Within HSE, Ta2Al3Pb (Fmmm) is found to have a calculated E_g of 0.0 eV. monoclinic strontium indium germanide SrInGe (C2/m, monoclinic) was studied in HSE03, where its calculated E_g equals 0.0 eV. Within DSH, 1T-HfS2 (P-3m1) is found to have a calculated E_g of 1.9 eV. In experiments on HfS2 (P-3m1), the band gap is 1.96 eV. Within SCAN+rVV10, Al6PAs2Sb3 (P3m1) (-1.5% biaxial strain in the (0001) plane) is found to have a calculated E_g of 0.7 eV. hexagonal tantalum iridium germanide TaIrGe (P-6m2, hexagonal) was studied in optB88-vdW, where its calculated E_g equals 0.0 eV. In experiments on TaIrGe (cubic half-Heusler (LiAlSi-type), F-43m), the band gap is 1.64 eV (ceramic, 300 K, UV-vis diffuse reflectance). orthorhombic Re-Os compound ReOs (Pmma, orthorhombic) was studied in HSE, where its calculated E_g equals 0.0 eV. tetragonal Ag-Cu-Al compound Ag2CuAl4 (P4/mmm, tetragonal) was studied in HSE12, where its calculated E_g equals 0.0 eV. Within HSEsol, orthorhombic Hf-Co compound HfCo5 (Cmmm, orthorhombic) is found to have a calculated E_g of 0.0 eV. Within HSE, Zn3SiAl (P63mc) is found to have a calculated E_g of 0.0 eV. Within DD-RSH-CAM, monoclinic cesium rubidium iridium sulfide CsRb2Ir3S6 (Cm, monoclinic) ((001) biaxial strain, ε = +1%) is found to have a calculated E_g of 2.7 eV. tetragonal niobium arsenide NbAs (P4/nmm, tetragonal) was studied in LDA, where its calculated E_g equals 0.0 eV. When NbAs (I41md) is measured, the band gap is 0 eV (metallic, no gap). orthorhombic AlZnNO (Pmc21, orthorhombic) was studied in AM05, where its calculated E_g equals 2.0 eV.